First-principles data

| Crystal | Space group | Case | Functional | Remark | Result | experiment |
|---|---|---|---|---|---|---|
| Ca2PbN2 | I4/mmm | - | PET-OMat-S (machine-learned potential) | - | G_VRH 53.99 GPa; Hill-averaged Young's modulus 132.3 GPa; elastic stiffness constant C11 159.1 GPa; elastic stiffness constant C12 46.34 GPa; elastic stiffness constant C13 39.71 GPa; elastic stiffness constant C33 152.1 GPa | - |
| ZrVSi2 | P4/mmm | - | GGA-PBEsol | doubtful | ρph(300 K) in the ab plane 110.9 micro-ohm cm; c-axis ρe-ph at 300 K 82.53 micro-ohm cm; electron-phonon coupling constant λ 1.175; electron mean free path at 300 K 1.814 nm | - |
| Rb4ICl3 | No. 221 | - | GGA-PBE | - | transverse wave speed cT in a polycrystalline solid 1.521 km s⁻¹; Debye temperature ΘD from the average sound velocity 144.9 K | - |
| AgPt | No. 166 | fixed PtCu cell | GGA-PBEsol | without LO-TO splitting | top zone-centre optical mode 309 cm^-1 | - |
| double perovskite WZnBa2O6 | - | - | GGA-PBE | - | cell volume per atom 13.9 Å^3/atom | volume = 13.37 Å³/atom (diffraction) |
| PbF2 | Fm-3m | at 15 GPa | GGA-PBE | - | computed Eg 4.28 eV | PbF2 (cubic, Fm-3m) at ambient pressure: band gap = 5.0 eV |
| rock-salt NbC | - | - | DFT-LDA | - | D(E) averaged from about 0.2 eV below to about 0.2 eV above EF 0.360 states/eV per atom; mean magnitude of the group velocity on the Fermi surface 8.200 10⁵ m/s; unscreened plasma energy averaged over polarisation directions 7.556 eV; bulk resistivity × MFP, directional mean 7.084 10⁻¹⁶ Ω m² | - |
| Al3AsSb2 | P3m1 | -3% uniaxial strain along [0001] | WC | - | computed smallest valence-to-conduction band gap at the same k-point 0.424 eV | - |
| half-Heusler NiYSb | - | pressurized to 2 GPa | rSCAN | - | cell volume per atom 20.6 Å^3/atom | NiYSb (F-43m) at ambient pressure: volume = 20.96 Å³/atom (diffraction) |
| GaBPSb | No. 156 | - | GGA-PBEsol | - | min. optical phonon freq. at Γ (imag. as negative) 73.98 cm^-1 | - |
| HgMgSe2 | No. 160 | - | PET-OMAD-S (machine-learned potential) | - | bulk modulus B0 47 GPa | - |
| BiTlS2 | No. 166 | - | GGA-PBEsol | - | bulk modulus B0 48 GPa | bulk modulus = 37.6 GPa |
| rock-salt LiCl | Fm-3m | - | GGA-PBEsol | doubtful | direction-averaged hole mass mh (harmonic mean) 1.106 mₑ | - |
| rock-salt HfC | Fm-3m | at 16 GPa | PET-MAD-S 1.6 (machine-learned potential) | without LO-TO splitting | top zone-centre optical mode 472 cm^-1 | - |
| GaInScN3 | No. 156 | - | PET-MAD-S 1.6+D3(BJ) (machine-learned potential) | - | cell volume per atom 10.9 Å^3/atom | - |
| layered CoLiO2 | No. 166 | pressurized to 10 GPa | GGA-PBEsol | doubtful | direction-averaged hole mass mh (harmonic mean) 3.075 mₑ | - |
| NaCl-type SnAs | - | pressurized to 3 GPa | GGA-PBEsol | without LO-TO splitting | top zone-centre optical mode 114 cm^-1 | - |
| B3 ZnO | - | - | PET-OMAD-S (machine-learned potential) | - | energy difference ΔE with respect to the wurtzite phase 5.52 meV atom⁻¹ | - |
| cubic TiH2 | - | - | GGA-PBEsol | - | cell volume per atom 7.0 Å^3/atom | volume = 7.25 Å³/atom (diffraction) |
| SnCdS2 | No. 187 | - | GGA-PBEsol | - | bulk modulus B0 54 GPa | - |
| RuVNbC | No. 187 | - | r²SCAN | - | computed Eg 0.00 eV | - |
| LaNi2B2C | I4/mmm | - | TPSS | - | computed Eg 0.00 eV | - |
| 2H-SnS2 | P-3m1 | -3% biaxial strain in the (0001) plane, other dimensions held | PBE+rVV10L | - | direction-averaged hole mass mh (harmonic mean) 0.534 mₑ; elastic strain energy 21.66 meV atom⁻¹; mean biaxial stress (tension positive) -5.160 GPa | - |
| Pt2GeSi | No. 25 | fixed Ni2GeSi cell | GGA-PBEsol | - | room-temperature resistivity 6.3 micro-ohm cm | - |
| B1 TaC | - | pressurized to 5 GPa | TPSS | - | D(E) averaged from about 0.2 eV below to about 0.2 eV above EF 0.310 states/eV per atom; mean magnitude of the group velocity on the Fermi surface 9.704 10⁵ m/s | - |
| α-KHF2 | I4/mcm | - | GGA-PBE | - | computed Eg 6.92 eV | - |
| WTaC | No. 156 | - | r²SCAN | - | min. optical phonon freq. at Γ (imag. as negative) 137.3 cm^-1; ρph(300 K) in the ab plane 13.18 micro-ohm cm; c-axis ρe-ph at 300 K 10.05 micro-ohm cm; electron-phonon coupling constant λ 0.373; electron mean free path at 300 K 9.600 nm | - |
| Cu2InSb | No. 187 | - | r²SCAN | - | ΔHf -0.04 eV per atom | - |
| TiS | No. 187 | - | GGA-PBEsol | - | Debye temperature ΘD from the average sound velocity 666.8 K | - |
| tetra-auricupride (CuAu) | - | +1.5% biaxial strain in (001), no Poisson relaxation | GGA-PBEsol | - | min. optical phonon freq. at Γ (imag. as negative) 147.3 cm^-1 | - |
| Pt2Mo5Ta | No. 115 | - | r²SCAN | - | ρ 13.80 g/cc; mean nearest-neighbor separation 2.559 angstrom; a-axis length 4.995 angstrom; c 5.067 angstrom; mean distance d_avg of the 14 nearest atoms from the Ta site 2.921 angstrom | - |
| Cu2O | No. 224 | +1.5% uniaxial strain parallel to [001] | GW (G0W0 from PBEsol) | - | computed smallest valence-to-conduction band gap at the same k-point 1.214 eV | unstrained Cu2O (Pn-3m): band gap = 2.1 eV (298 K) |